Computed values

cubic Li3Bi by HSE06 → formation energy -0.63 eV per atom; vs measured: formation enthalpy -0.6019 eV/atom
ScMgSi (Pnma) by PBE → calculated band gap 0.00 eV
La2CuFeO6 (R-3), double counting: fixed, kelvin: 600 by PBEsol+DMFT at 600 K with a fixed double counting, paramagnetic → mass enhancement by DMFT 4.6, electronic heat capacity coefficient γ by DMFT, per formula unit 177.9 mJ/(mol K²), paramagnet's largest lasting local moment along one axis by DMFT 2.8 μB, largest instantaneous local moment along one axis by DMFT 3.05 μB
AgVF7 (P-1) by r2SCAN+U → density 3.93 g/cm³, energy above competing phases 3 meV/atom
CuZr3S6 (R-3) by r2SCAN → density 4.33 g/cm³, energy above competing phases 50 meV/atom, cohesive energy 5.44 eV/atom, states at Fermi level 0.31 per eV per atom
BaZn2P2 (I4/mmm) by HSE06 → magnetic moment 0.00 μB per atom
Ti6GeTe2 (P-62m) by PBEsol (remark: the magnetic order is undecided) → largest atomic moment 0.20 μB, magnetisation 0.09 T, size of the spin polarisation at Fermi level 29 %, lead of parallel spins over the best other order 2 meV per magnetic atom
K2BaSnTe4 (I-42m) by the RPA on the volume (on PBEsol's orbitals) → volume by the RPA 36.92 Å³ per atom
LiBO2 (P21/c) by r2SCAN+rVV10 → density 2.31 g/cm³, energy above competing phases 32 meV/atom, cohesive energy 5.98 eV/atom; vs measured: density 2.18 g/cm³
MnMoO4 (F-43m) by r2SCAN+U → calculated least direct gap 3.57 eV
Cr2F5 (P-1), element: Cr by r2SCAN+U+V (U and V by linear response) → band gap by r2SCAN+U+V 4.75 eV
CuBr-IV (P4/nmm) by r2SCAN+D4 → volume 21.6 Å³ per atom; vs measured: CuBr (F-43m): volume 23.03 Å³/atom (diffraction)
Cu2B2O5 (P-1) by r2SCAN → volume 10.2 Å³ per atom
LaPt2Al2 (P4/nmm) by r2SCAN → calculated band gap 0.00 eV
LaTaO4 (C2/c) by PBE → density 7.53 g/cm³, energy above competing phases -45 meV/atom, cohesive energy 7.38 eV/atom
Hg2SiO4 (I41/a) by HSE06 → magnetic moment 0.00 μB per atom